Simulation summary

At the DFT (PBEsol) level, orthorhombic BaFeO₅Sr₂ in Immm, no. 71 (antiferromagnetic order between adjacent (001) planes) shows a volume of 14.2 Å³/atom.

According to DFT (PBEsol), CeAuOS in Cmme has a volume of 17.5 Å³/atom.

According to DFT (r2SCAN), CdSrCrSnO6 in F-43m has a volume of 12.0 Å³/atom.

According to DFT (PBEsol), monoclinic AgCo₃NbNi in Cc, no. 9 has a volume of 12.2 Å³/atom.

According to DFT (r2SCAN), triclinic Ir₂RhS₈ in P1̄, no. 2 has a volume of 16.7 Å³/atom.

According to PET-MAD-S 1.6 (machine-learned potential), tetragonal CdPb₂SSe₂ in I4mm, no. 107 ((001)-plane biaxial strain: +0.8%) has a volume of 26.9 Å³/atom.

According to PET-OMat-S (machine-learned potential), Cs2PdF6 in Fm-3m has a volume of 21.8 Å³/atom. Experiment gives it a volume of 20.25 Å³/atom (diffraction).

At the PET-OMat-S (machine-learned potential) level, trigonal Al₄As₃Ga₄Sb₅ in P3m1, no. 156 shows a volume of 27.6 Å³/atom.